Ir<sub>6</sub>NiY<sub>2</sub> (R-3m)
functional: r²SCAN
cell volume per atom: 17.0 Å³/atom

Ir<sub>2</sub>Sn<sub>3</sub>Te<sub>3</sub> (R-3)
functional: r2SCAN+rVV10
cell volume per atom: 25.8 Å³/atom

GaNi (P2<sub>1</sub>3)
functional: PBE
cell volume per atom: 12.7 Å³/atom
observed: GaNi (Pm-3m): volume = 12.02 Å³/atom (diffraction)

HfLa<sub>2</sub>O<sub>5</sub> (C2/c)
functional: PBE
cell volume per atom: 15.5 Å³/atom

IMnS (Pmmn)
functional: r2SCAN+rVV10
cell volume per atom: 26.2 Å³/atom

Mn<sub>4</sub>O<sub>6</sub>Si (I-4)
functional: r2SCAN+U
cell volume per atom: 12.6 Å³/atom

LaOOsSb (P4/nmm)
functional: r²SCAN
cell volume per atom: 20.1 Å³/atom

Al<sub>8</sub>Mn<sub>4</sub>Sc (I4/mmm)
functional: r²SCAN
cell volume per atom: 15.5 Å³/atom
observed: volume = 14.99 Å³/atom (diffraction)